Computed values

Calculations on bismuth (space group No. 194) with DFT-PBEsol yield a DOS within ~0.2 eV of EF of 0.604 states/eV per atom, a mean Fermi velocity ⟨vF⟩ of 12.41 10⁵ m/s and a ΔE relative to C2/m of 59.10 meV/atom. Calculations on Ta2Nb5C7 (space group C2/m) (on the lattice of Ta2Nb5N7) with DFT-PBE yield a DOS within ~0.4 eV of EF of 0.336 states/eV per atom. With DFT-PBE, we obtain for B2NP (space group R3m) a theoretical lowest direct band-gap energy E_dir of 1.411 eV. With AM05, we obtain for Cu6GaBi (space group No. 187) (biaxially strained by -0.5% in the (0001) plane) a DOS within ~0.2 eV of EF of 0.306 states/eV per atom. Calculations on ZnSnCSe (space group I212121) (-0.75% uniaxial strain along [010]) with PBE+D3 yield an E_strain of 0.230 meV/atom and a uniaxial stress (tension positive) of -0.494 GPa. Calculations on KGd2CuSe4 (space group No. 63) with PBE+U yield a mean atomic volume of 26.8 Å3/atom. With rigid-ion Morse (force field), we obtain for Li8GeO6 (space group R-3) (+1.6% biaxial strain in the (0001) plane, other dimensions held) an E_strain of 3.972 meV/atom and an average of the two in-plane principal stresses (tension taken as positive) of 4.607 GPa. Calculations on ordered InGa0.5Al0.5O3 (space group No. 8) (ε_biax = +2% in the (001) plane, all other strains zero) with DFT (LDA) yield a theoretical lowest direct band-gap energy E_dir of 1.281 eV. Calculations on Na8Li3InPb4 (space group P-6m2) with DFT-PBE yield a formation energy of -0.14 eV per atom. With SevenNet-0+D3(BJ) (machine-learned potential), we obtain for silicon nitride (space group No. 176) (at 15 GPa, initial structure P63) an enthalpy with the P63/m phase taken as zero of 0.000 meV/atom. Calculations on hcp Co (space group P63/mmc) (+0.8% biaxial strain in the (0001) plane) with DFT-PBE (remark: without LO-TO splitting) yield a highest optical phonon frequency at Γ of 232 cm^-1. Calculations on anatase titania with DFT-PBEsol yield a mean atomic volume of 11.3 Å3/atom. Experiment gives TiO2 (I41/amd) a volume of 11.35 Å³/atom (298 K, diffraction). With PET-OMat-S (machine-learned potential), we obtain for Al4Sb3N (space group No. 215) (using the Ga4Sb3N cell parameters) a lowest zone-centre optic mode frequency (negative when imaginary) of 84.66 cm^-1. With rev-vdW-DF2, we obtain for sodium metaphosphate (space group No. 160) (using the AgPO3 cell parameters) a theoretical energy band gap of 2.66 eV. Calculations on cubic perovskite BZO (biaxially strained by +1.6% in the (110) plane) with SCAN yield a theoretical lowest direct band-gap energy E_dir of 3.728 eV. In the lab, unstrained BaZrO3 (cubic perovskite, Pm-3m) shows a smallest direct gap of 4.89 eV (UV-visible transmittance). With DFT-PBEsol, we obtain for ordered Mg0.75Zn0.25S (space group No. 221) (ε_biax = -2.25% in the (001) plane, all other strains zero) (remark: without LO-TO splitting) a highest optical phonon frequency at Γ of 363 cm^-1. With DFT-PBEsol, we obtain for ScBN2 (space group No. 156) (remark: doubtful: the cell is unstable against strain in DFT) an elastic modulus C11 of -222.3 GPa, an elastic modulus C12 of 535.5 GPa, an elastic modulus C13 of 150.1 GPa, an elastic modulus C33 of 415.3 GPa and an elastic modulus C44 of -124.9 GPa. Calculations on ordered Cd0.5Zn0.5SiO3 (space group No. 146) with DFT-PBEsol (remark: doubtful) yield a harmonic mean of the directional hole effective masses of 2.026 m0. Calculations on ordered Sc0.6Al0.4N (space group No. 166) with DFT-PBE yield a mean atomic volume of 10.3 Å3/atom. Calculations on ZnGeAl (space group P4mm) with DFT-PBEsol yield a D_calc of 5.263 g/cm3, an average distance from each atom to its closest neighbor of 2.660 Å, a lattice parameter along the a axis of 2.828 Å, a lattice parameter c of 6.510 Å and a Ge-site bond length averaged over the 9 nearest neighbours of 2.812 Å. Calculations on a 2D sheet of SnPtSe4 (ε_biax = +1.2% in plane) with DFT-PBEsol yield a CBM depth below vacuum of 4.68 eV. Calculations on L10 NiCu with DFT-PBEsol (remark: without LO-TO splitting) yield a highest optical phonon frequency at Γ of 294 cm^-1. With DFT-PBE, we obtain for IrCo2Ni (space group R-3m) (remark: not the ground state) a D_calc of 12.57 g/cm3, an average distance from each atom to its closest neighbor of 2.521 Å, a lattice parameter along the a axis of 2.610 Å, a lattice parameter c of 24.79 Å and an Ir-site bond length averaged over the 12 nearest neighbours of 2.616 Å. With PBE+D3, we obtain for SnGeS2Te2 (space group Pm) (at 6 GPa) a DOS within ~0.2 eV of EF of 0.418 states/eV per atom. Calculations on Si2GeO6 (space group No. 5) (biaxially strained by -1% in the (001) plane) with hybrid DFT (HSE06) yield a theoretical energy band gap of 6.53 eV. With r2SCAN+D3(BJ)-ATM, we obtain for CdSn2O3 (space group No. 12) (uniaxial strain ∥ [010]: +1.2%) a harmonic mean of the directional hole effective masses of 1.460 m0, an E_strain of 1.210 meV/atom and a uniaxial stress (tension positive) of 1.843 GPa. Calculations on YSi2TaO8 (space group I-4m2) with r2SCAN+D3(BJ)-ATM yield a mean atomic volume of 11.0 Å3/atom. With PET-OMat-S (machine-learned potential), we obtain for KPb2Br5 (space group I4/mcm) (remark: without LO-TO splitting) a highest optical phonon frequency at Γ of 143 cm^-1. Calculations on Sc2HfCoB4 (space group No. 12) with DFT-PBE yield a theoretical E_CBM − E_VBM over the mesh k-points only (may exceed the true Eg, taken as 0 if below 0.1 eV) of 0.00 eV. Calculations on ordered SrZr0.5Ti0.5O3 (space group No. 99) with DFT-PBEsol (remark: without LO-TO splitting) yield a highest optical phonon frequency at Γ of 810 cm^-1. With DFT-PBE, we obtain for magnesium metatitanate (space group No. 160) a me* of 0.45 m0. With DFT-PBEsol, we obtain for MgZn5O6 (space group No. 157) (biaxially strained by +2% in the (10-10) plane) a mean atomic volume of 12.1 Å3/atom.